Be3Mn4Si3O12S in P-43n | RPBE | volume 12.9 Å³ per atom; vs experiment: volume = 12.14 Å³/atom (diffraction)
monoclinic B4C in Cm, r2SCAN-optimized structure | HSE | computed least direct gap 4.15 eV; vs experiment: B4C (R-3m): band gap = 2.09 eV (optical measurements)
claudetite (As2O3) in P21/c, on the r2SCAN+rVV10 structure | TASK | computed least direct gap 5.19 eV; vs experiment: band gap = 4.0 eV (monoclinic)
rhombohedral Th3N4 in R-3m | B3LYP | computed least direct gap 3.41 eV
LiIn in Fd-3m | BEEF-vdW | formation energy -0.22 eV per atom
hexagonal Zr5Pb3 in P6_3/mcm | r2SCAN+D4 | lattice constant a 8.611 Å | lattice constant c 5.850 Å; vs experiment: a = 8.53 Å (Mn5Si3 type)
orthorhombic Cs2AgF4 in Cmce | PBE+D3 | lattice constant a 14.357 Å | lattice constant b 6.521 Å | lattice constant c 6.521 Å
zinc-blende GaN in F-43m | revTPSS | TO phonon at Γ 530 cm⁻¹; vs experiment: zone-centre TO phonon = 553 cm⁻¹ (3C, zero-pressure value of linear fit, Raman under pressure)
CdCl2-type NiCl2 | LDA | electronic permittivity 7.68
monoclinic Ca4GdO(BO3)3 in Cm | HSE | lattice constant a 8.090 Å | lattice constant b 16.032 Å | lattice constant c 3.559 Å | cell angle β 101.35 degrees; vs experiment: a = 8.105, b = 16.032, c = 3.56 Å (295 K, powder XRD, on the paper's own axes)
zircon-type YCrO4 | HSE | lattice constant a 7.112 Å | lattice constant c 6.216 Å; vs experiment: a = 7.089, c = 6.281 Å (zircon, 300 K, powder XRD)
cubic EuRu4Sb12 in Im-3 | revPBE | volume 24.8 Å³ per atom
orthorhombic Ba2YInTe5 in Cmc2_1 | GGA-PBEsol | lattice constant a 4.515 Å | lattice constant b 20.017 Å | lattice constant c 13.921 Å; vs experiment: a = 4.514, b = 20.087, c = 14.093 Å (153 K, X-ray diffraction, on the paper's own axes)
CsIO3 in R3m | BLYP | volume 24.0 Å³ per atom; vs experiment: volume = 20.37 Å³/atom (296 K, diffraction)
spinel MnFe2O4 | B3LYP | isotropic shear modulus 67.8 GPa | isotropic Young's modulus 179 GPa | isotropic Poisson's ratio 0.318 | elastic constant C11 224 GPa | elastic constant C12 134 GPa | elastic constant C13 134 GPa
orthorhombic BaEr2ZnO5 in Pnma | r2SCAN+rVV10 | static dielectric constant 17.4; vs experiment: static permittivity = 16.3 (ceramic, at 9.9 GHz)